Calculated properties

According to LAK, Pb2MnHgO4 (P4/mmm) has a magnetic moment of 0.00 μB per atom.
At the PBEsol level, a sheet of MnNiCl4 (using the CdNiCl4 cell parameters) shows a magnetic moment of 1.17 μB per atom.
Experiment gives unstrained LiFePO4 (orthorhombic olivine, Pnma) a saturation moment per atom of 0.6286 μB (single crystal, in a saturating field, 5 K, pulsed-field magnetization). According to PBEsol, triphylite (LiFePO4) (-0.5% equibiaxial strain in (001)) has a magnetic moment of 0.57 μB per atom.
According to PBE, LaGd3S6 (P3m1) has a magnetic moment of 2.10 μB per atom.
At the optB88-vdW level, CrMn3O8 (C2/m) (+1.6% uniaxial strain along [001], other dimensions held) shows a magnetic moment of 0.09 μB per atom.
As measured, unstrained Fe (Im-3m) has a saturation moment per atom of 2.22 μB (ground state). At the WC level, bcc Fe (Im-3m) (+3% biaxial strain in the (111) plane) shows a magnetic moment of 2.14 μB per atom.
At the PBE level, Cd2MnSn2 (Imma) shows a magnetic moment of 0.00 μB per atom.
According to AM05, VS2 (Imma) has a magnetic moment of 0.31 μB per atom.
At the LDA+U level, Ca3MnO4 (C2/m) (+0.5% equibiaxial strain in (010)) shows a magnetic moment of 0.62 μB per atom.
At the PBEsol level, Fe3CoPdNi (Amm2) (+1.5% [001] uniaxial strain) shows a magnetic moment of 1.73 μB per atom.
At the PBE+D3(BJ) level, WVS3Se (P3m1) (-0.8% biaxial strain in the (0001) plane) shows a magnetic moment of 0.13 μB per atom.
As measured, unstrained MnPtSn (C1b, F-43m) has a saturation moment per atom of 1.14 μB. At the PBEsol level, half-Heusler MnPtSn (F-43m) (+1% equibiaxial strain in (111)) shows a magnetic moment of 1.19 μB per atom.
At the r2SCAN level, FeCo2Pt (Cm) (+1.5% [001] uniaxial strain) shows a magnetic moment of 1.80 μB per atom.
At the PBEsol level, CoAgAl2 (P4/mmm) (AFM, alternating (110) planes) shows a magnetic moment of 0.00 μB per atom.
According to r2SCAN, rocksalt MnS (remark: not the ground state) has a magnetic moment of 2.44 μB per atom.
At the vdW-DF-cx level, ScVCl6 (P-31m) shows a magnetic moment of 0.25 μB per atom.
At the LDA level, RuNbO4 (Cmmm) shows a magnetic moment of 0.12 μB per atom.
At the HSE03 level, Sr2GeVO6 (P-3m1) shows a magnetic moment of 0.10 μB per atom.
According to PBEsol, CoCu (P-6m2) has a magnetic moment of 0.77 μB per atom.
According to LDA, Ni2Cu3Al (Pm) has a magnetic moment of 0.10 μB per atom.
At the r2SCAN level, VNbAs2Cl2 (P2/m) (+1% equibiaxial strain in (010)) shows a magnetic moment of 0.00 μB per atom.
At the revPBE level, Sr2OsGeO6 (Fm-3m) shows a magnetic moment of 0.21 μB per atom.
At the PBEsol level, Li2CuTi (P4/mmm) (at a pressure of 16 GPa) (remark: doubtful) shows a magnetic moment of 0.08 μB per atom.
At the PBE level, thortveitite-type Mn2P2O7 (C2/m) (at a pressure of 3 GPa) shows a magnetic moment of 0.91 μB per atom.
According to r2SCAN, Na4VCr3O8 (C2/m) has a magnetic moment of 0.06 μB per atom.
At the r2SCAN level, Ba2MnFeO6 (P4/mmm) (+3% (001) biaxial strain, out-of-plane dimension fixed) shows a magnetic moment of 0.70 μB per atom.
At the PBEsol level, TiCrCN (R3m) (remark: not the ground state) shows a magnetic moment of 0.38 μB per atom.
When unstrained Fe0.5Ni0.5 (alloy, Fm-3m) is measured, the saturation moment per atom is 1.65 μB (magnetisation). According to PBEsol, NiFe (P4/nmm) (+2% biaxial strain in the (110) plane) has a magnetic moment of 1.55 μB per atom.
In the lab, unstrained FeGe (B20, P213) shows a saturation moment per atom of 0.5 μB (bulk, field-saturated helimagnet). At the PBE level, hexagonal FeGe (P6/mmm) ([0001], [1-100] shear strain component = +3.6%) shows a magnetic moment of 0.69 μB per atom.
At the PBEsol level, Mn2Fe3Pt3 (Pmm2) (remark: doubtful) shows a magnetic moment of 0.74 μB per atom.
According to SCAN, LaMnZn2 (P4/mmm) (-3% uniaxial strain along [100]) has a magnetic moment of 0.96 μB per atom.
At the LDA level, Co5Pt2Cu (P3m1) (+1.5% biaxial strain in the (0001) plane) shows a magnetic moment of 1.09 μB per atom.